| compound | symmetry | case | functional | result | measured |
|---|---|---|---|---|---|
| trigonal AlScN2 | P3m1 | pressure: 15 GPa | DFT-PBEsol | harmonic average of the effective mass of holes over crystal directions 0.398 m₀ | - |
| rutile SnO2 | - | - | DFT-PBEsol | cell volume per atom 12.1 Å^3/atom | volume 11.92 Å³/atom (diffraction) |